DFT results

CoRu₅Sn₆ (C2/m)
functional: HSE06
remark: doubtful: the run may have ended in a false, metastable or unconverged electronic or spin state
near-Fermi-level density of states (DOS, window half-width ≈ 0.4 eV): 0.347 states/eV per atom
spin polarization around the Fermi energy: -29.32 %
largest single-site spin moment (m_max): 1.899 Bohr magnetons

VS (Pnma), -1.6% uniaxial strain along [100]
functional: SevenNet-l3i5 (machine-learned potential)
cell volume per atom: 13.5 A^3/atom
measured: unstrained VS (Pnma): volume 14.11 Å³/atom (diffraction)